{"formula": "hcp Y", "sg": "P63/mmc", "case": "at 6 GPa", "xc": "DFT (PBEsol)", "calculated bandgap [eV]": 0.0, "measured": "Y (α, P63/mmc) at ambient pressure: band gap 0 eV (a metal, no gap)"}
{"formula": "GaAlSb2", "sg": "P3m1", "case": "+1% biaxial strain in the (11-20) plane", "xc": "B3LYP", "calculated lowest direct bandgap [eV]": 1.120}
{"formula": "trigonal ordered Ga0.5Al0.5As0.5Sb0.5", "sg": "P3m1", "case": "[1-100]–[0001] shear strain: +5.4%", "xc": "DFT (PBEsol)", "calculated bandgap [eV]": 0.0}
{"formula": "hexagonal Ti3Co3GeSi2", "sg": "P-6", "case": "[1-100] axis strained uniaxially by +1.2%", "xc": "PET-OMat-S (machine-learned potential)", "volume [Å³/atom]": 13}
{"formula": "tetragonal TiVMnFe", "sg": "P4mm", "case": "pressurized to 10 GPa", "xc": "WC", "remark": "doubtful: the average over energy may be far from the value at the Fermi level itself, and can even change the other way", "near-Fermi-level density of states (DOS, window half-width ≈ 0.2 eV) [states/eV per atom]": 0.278}
{"formula": "rhombohedral ordered In0.4Al0.6P0.4As0.6", "sg": "R3m", "case": "biaxially strained by -1% in the (11-20) plane", "xc": "DFT (PBEsol)", "directional harmonic mean hole mass ⟨1/m_h*⟩⁻¹ [m_e]": 0.226, "energy relative to the unstrained structure [meV/atom]": 2.098, "mean in-plane stress σ_∥ (positive = tensile) [GPa]": -1.397}
{"formula": "rhombohedral ordered In0.5Ga0.5Te", "sg": "R3m", "xc": "MACE-MPA-0+D3(BJ) (machine-learned potential)", "formation enthalpy [eV atom⁻¹]": -0.3}
{"formula": "orthorhombic IrHf2NbO8", "sg": "Cmm2", "case": "[100] axis strained uniaxially by +1.2%", "xc": "PET-OMat-S (machine-learned potential)", "volume [Å³/atom]": 12}
{"formula": "ordered SnPtS2Te1.5Se0.5", "case": "isolated sheet, uniaxial strain of +1.5% parallel to the shortest primitive vector", "xc": "MACE-MPA-0 (machine-learned potential)", "energy relative to the unstrained structure [meV/atom]": 1.598, "2D uniaxial stress σ (positive in tension) [N/m]": 0.833}
{"formula": "Zr2InC MAX phase", "sg": "P63/mmc", "case": "-1% biaxial strain in the (0001) plane", "xc": "DFT (PBEsol)", "remark": "doubtful: the average over energy may be far from the value at the Fermi level itself, and can even change the other way", "near-Fermi-level density of states (DOS, window half-width ≈ 0.2 eV) [states/eV per atom]": 0.284}
{"formula": "cubic ZnTiIr2", "sg": "Fm-3m", "xc": "DFT-LDA", "remark": "doubtful", "near-Fermi-level density of states (DOS, window half-width ≈ 0.2 eV) [states/eV per atom]": 0.100}
{"formula": "tetragonal TiO2 (titanium dioxide)", "sg": "P4_2/nmc", "xc": "PW91", "volume [Å³/atom]": 10, "measured": "TiO2 (P42/mnm): volume 10.41 Å³/atom (diffraction)"}